Formula	Symmetry	Case	experiment	Theory	Volume [A^3/atom]
cadmium selenide	P3_221, no. 154	-	CdSe (P63mc): volume = 28.05 Å³/atom (diffraction)	GGA-PBE	26.2
NbTi3Si4	Pmmm, no. 47	under biaxial strain of -1.2% in the (001) plane	-	PET-OMat-S (machine-learned potential)	14.9
RbPbI2Br	Pmmm, no. 47	input symmetry: Pmmm, pressure: 1.5 GPa	-	GGA-PBEsol	39.7
α-gallium trifluoride	-	-	volume = 11.77 Å³/atom (293 K, diffraction)	GGA-PBEsol	11.8
CSi7	Amm2, no. 38	under biaxial strain of -1.2% in the (100) plane	-	DFT-LDA	16.6
Au2PdInSn4	P2/m, no. 10	-	-	PET-OMat-S (machine-learned potential)	24.5
ordered HfRuAs0.5P0.5	P-6, no. 174	under biaxial strain of +1% in the (0001) plane	-	SevenNet-0 (machine-learned potential)	15.9
EuPtAl9	P63/mmc	-	-	PBE+U	18.9
ScSbSe3	Pnma, no. 62	-	-	PBE+D3(BJ)	23.2
InGaO3	C2/m	-	InGaO3 (P63/mmc): volume = 11.42 Å³/atom (diffraction)	MACE-MPA-0 (machine-learned potential)	12.0
PtPd3Ge4	Pm, no. 6	under biaxial strain of -2% in the (001) plane	-	GGA-PBE	16.6
KLaTi2O6	P4/mmm, no. 123	-	-	SevenNet-0+D3(BJ) (machine-learned potential)	12.0
LiZn	Pm-3m, no. 221	-	LiZn (Fd-3m): volume = 15.14 Å³/atom (diffraction)	r²SCAN	14.3
In5AlN6	P-4m2	+2.25% biaxial strain in the (001) plane	-	PET-OMAD-S (machine-learned potential)	14.8
V4Ir7Ge6	Im-3m, no. 229	-	-	GGA-PBE	15.3
perovskite barium zirconium sulfide	Pnma, no. 62	under biaxial strain of +1.5% in the (010) plane	-	CHGNet 0.3.0+D3(BJ) (machine-learned potential)	25.1
HgZnSn2O6	R3	+1.2% biaxial strain in the (0001) plane	-	PET-OMAD-S (machine-learned potential)	12.4
InGaSe2	R3m	-2.4% biaxial strain in the (0001) plane	-	SevenNet-l3i5+D3(BJ) (machine-learned potential)	26.0
GeScInSe4	I-4m2, no. 119	-	-	PET-MAD-S 1.6 (machine-learned potential)	24.2
RbCuAlN2	P-4m2, no. 115	under biaxial strain of -0.5% in the (001) plane	-	MACE-MPA-0 (machine-learned potential)	16.8
B2 ScRu	Pm-3m, no. 221	-	volume = 16.43 Å³/atom (diffraction)	SCAN	16.2
CuInSe2	P-4m2	+2% biaxial strain in the (001) plane	unstrained CuInSe2 (I-42d): volume = 24.24 Å³/atom (diffraction)	rSCAN	24.9
wurtzite ZnSe	P63mc	-0.75% biaxial strain in the (0001) plane	unstrained ZnSe (P63mc): volume = 22.39 Å³/atom (diffraction)	PET-OMat-S+D3(BJ) (machine-learned potential)	22.4
Tm5Ni2B3	R-3m, no. 166	-	-	GGA-PBE	18.8
tetragonal ZrOS	P4/nmm	-2.4% biaxial strain in the (110) plane	unstrained ZrOS (P213): volume = 15.40 Å³/atom (diffraction)	MACE-MPA-0 (machine-learned potential)	13.6
GeSiCSn	Pmn2_1, no. 31	-1% uniaxial strain parallel to [001]	-	PBEsol+D3(BJ)	17.7
PtCo7Ge7Si	Cm	-3% biaxial strain in the (010) plane	-	GGA-PBEsol	12.9
WTiC	R3m, no. 160	-	-	optB88-vdW	12.7
Hf3InN4	Pm-3m, no. 221	-	-	GGA-PBE	12.1
HfSnO4	Cmmm	at 7.5 GPa	-	WC	12.0
LuYAl2O6	P4/mmm, no. 123	-	-	MACE-MPA-0 (machine-learned potential)	10.0
ordered InTe0.5Se0.5	R3m, no. 160	-	-	PBE+D3(BJ)	32.3